Simulation summary

PbSrBiSbO6 (space group F-43m, #216) by HSE → cell volume per atom 15.2 Å³ per atom
C3S8 (space group P-1, #2), at a pressure of 1 GPa by r²SCAN+D3(BJ) → longest center-to-vertex distance in the S coordination polyhedron 2.067 Å, volume strain εV -6.302 %
BaCa3S4 (space group Cmmm, #65) by GGA-PBEsol (remark: without LO-TO splitting) → highest optical phonon frequency at Γ 273 cm-1
La2Ir3GaSi4 (space group P-4m2, #115), at a pressure of 6 GPa by PET-MAD-S 1.6 (machine-learned potential) → cell volume per atom 17.1 Å³ per atom
Sc2CrCu9 (space group P4/mmm, #123) by PBEsol+DMFT → theoretical bandgap 0.00 eV
BaCaPb (space group P4/nmm, #129) by GGA-PBEsol → Hill shear modulus 15.33 GPa, modulus of elasticity (Hill average) 38.63 GPa, elastic constant C11 50.00 GPa, elastic constant C12 8.90 GPa, elastic constant C13 19.25 GPa, elastic constant C33 46.80 GPa
Fe7Pb (space group I4/mmm, #139) by optB86b-vdW → DOS near EF (about ±0.2 eV) 0.805 states/eV per atom, spin polarization ratio near the Fermi energy -17.52 %, largest atomic spin magnetic moment 2.457 Bohr magnetons
LaSb (space group P63/mmc, #194) by DFT-LDA → formation enthalpy -1.11 eV/atom; vs experiment: LaSb (Fm-3m): formation enthalpy = -261.1 kJ/mol (300 K, direct-reaction isoperibol calorimetry)